Within DFT (PBEsol), In1 Li1 O1 in P4/mmm is found to have a formation enthalpy of -1.18 eV per atom.
Bi2 I2 Mn1 P2 in R-3m (under biaxial strain of -1.5% in the (0001) plane, other dimensions fixed) was studied in DFT-LDA, where its largest on-site spin moment equals 3.868 μ_B, its strain energy equals 4.127 meV per atom and its average in-plane normal stress (+ tensile, − compressive) equals -1.696 GPa.
Au1 Co1 Sn2 Zr2 in R3m was studied in DFT (PBEsol), where its hole conductivity effective mass (directional harmonic mean) equals 0.509 m_0, its Hill-averaged shear modulus GH equals 65.88 GPa, its VRH Young's modulus equals 169.5 GPa, its stiffness matrix element C11 equals 213.8 GPa and its stiffness matrix element C12 equals 95.07 GPa.
H1 Li1 Nb1 O10 P3 in C2 was studied in DFT (PBE), where its calculated VBM–CBM gap equals 0.00 eV.
beta-NaFeO2-type magnesium silicon nitride (in the MnSiN2 lattice) was studied in PBE0, where its calculated minimum direct band gap equals 6.861 eV. Measurements on MgSiN2 (Pna21) find a smallest direct gap of 6.35 eV (film, optical transmittance).
Within HSE06 hybrid DFT, O6 Sn1 Sr2 Ti1 in Fm-3m (at 6 gigapascals) is found to have a calculated VBM–CBM gap of 4.89 eV.
GeSi4 in R3m was studied in PW91, where its calculated VBM–CBM gap equals 0.57 eV. Experimentally, Si0.8Ge0.2 (alloy, amorphous) has an optical gap of 1.62 eV (film, hydrogenated (a-Si1-xGex:H), glow discharge).
wurtzite boron phosphide was studied in PBE0, where its calculated VBM–CBM gap equals 2.49 eV. As measured, BP (adamantine, F-43m) has a band gap of 2.0 eV (300 K).